Calculated properties

Compound & Space group & System & Functional & Net moment [μB/atom] & lab value \\
\hline
ZrNiCoSi₂ & No. 22 & constrained to the CoPdZrSi₂ lattice & HSE & 0.3 & - \\
Pt₃Fe & No. 166 & - & GGA-PBEsol & 0.9 & Fe0.25Pt0.75 (alloy, Fm-3m): saturation moment per atom = 0.94 μB (4.2 K, magnetization) \\